DFT results

[HSE03] monoclinic Y2HfTiO7 (yttrium hafnium titanium oxide) (Cm, #8), -2% biaxial strain in the (010) plane: theoretical minimum direct band gap = 5.705 eV
[PBE] tetragonal WReO6 (tungsten rhenium oxide) (P4/mmm, #123), -3% biaxial strain in the (110) plane: a-axis length = 3.803 Å, length of lattice vector c = 7.402 Å, density = 7.239 g cm⁻³, nearest-neighbor distance averaged over all atoms = 1.872 Å, shortest W–neighbor distance in the first coordination shell = 1.868 Å, largest W–ligand distance in the first coordination shell = 1.902 Å
[r2SCAN] rhombohedral In2Al2PAs3 (R3m, #160): average DOS within approximately ±0.2 eV of the Fermi level = 0.423 states/eV per atom
[TPSS] hexagonal chromium monoantimonide (P63/mmc, #194), at 7.5 GPa: average DOS within approximately ±0.2 eV of the Fermi level = 0.534 states/eV per atom, average electron speed at the Fermi level = 4.463 10⁵ m/s, spin polarisation near the Fermi level = 17.58 %, largest atomic spin magnetic moment = 2.444 Bohr magnetons [lab value: CrSb (B8_1 (NiAs type), P63/mmc) at ambient pressure: ordered moment = 2.7 μB (for Cr, given as 2S, below Neel point, neutron diffraction)]
[r2SCAN] HfZrMo2N4 (Pmm2), -1% biaxial strain in the (001) plane: largest N–ligand distance in the first coordination shell = 2.237 Å, strain perpendicular to the (001) plane = 0.615 %
[PET-OMat-S (machine-learned potential)] MgScGaO4 (R3m), +4.5% uniaxial strain along [0001]: average volume per atom = 11.9 Å^3/atom
[rVV10] hexagonal GST147 (P-3m1, #164), -2.4% biaxial strain in the (0001) plane (remark: doubtful: the gap is so narrow that the bands may be inverted): CBM effective mass = 0.14 m_e
[LDA] K4CdP2 (R-3m), +1% uniaxial strain along [0001] (remark: without LO-TO splitting): ω_max(Γ) = 350 1/cm [lab value: unstrained K4CdP2 (R-3m): highest zone-centre phonon = 355 cm⁻¹ (powder, far-infrared absorption)]
[PBE+D3(BJ)] hexagonal ordered AlSe0.5S0.5 (P-6m2, #187): a-axis length = 3.636 Å, length of lattice vector c = 15.99 Å, density = 2.994 g cm⁻³, nearest-neighbor distance averaged over all atoms = 2.382 Å, shortest S–neighbor distance in the first coordination shell = 2.337 Å, largest S–ligand distance in the first coordination shell = 2.337 Å
[PET-OMat-S (machine-learned potential)] cubic intermetallic NiHg4 (Im-3m, #229): average volume per atom = 23.7 Å^3/atom
[GFN1-xTB (tight binding)] trigonal W3ReS4Se4 (P3m1, #156): average DOS within approximately ±0.4 eV of the Fermi level = 0.272 states/eV per atom
[PBEsol] zinc-blende SiGe (F-43m), +3.6% biaxial strain in the (110) plane: average volume per atom = 22.5 Å^3/atom
[PBE] MnP-type nickel monosilicide, +4.5% shear strain between [100] and [001] (remark: doubtful: the k-mesh, or the interpolation on it, may be too coarse): average DOS within approximately ±0.2 eV of the Fermi level = 0.288 states/eV per atom
[PBE] monoclinic aluminum orthotantalate (Pc, #7): density = 7.510 g cm⁻³, nearest-neighbor distance averaged over all atoms = 1.885 Å, a-axis length = 4.810 Å, lattice constant b = 4.797 Å, length of lattice vector c = 5.244 Å, β angle of the conventional unit cell = 96.39 deg [lab value: AlTaO4 (alumotantite, Pbcn): density = 7.47 g/cm³]
[PET-OMat-S (machine-learned potential)] trigonal Pb3C2Ge (P3m1, #156): average volume per atom = 23.5 Å^3/atom
[LDA] monoclinic SnZnS2 (tin zinc sulfide) (Pm, #6), -3% biaxial strain in the (010) plane: ΔE vs. the undeformed cell = 8.029 meV per atom, average in-plane normal stress (+ tensile, − compressive) = -1.927 GPa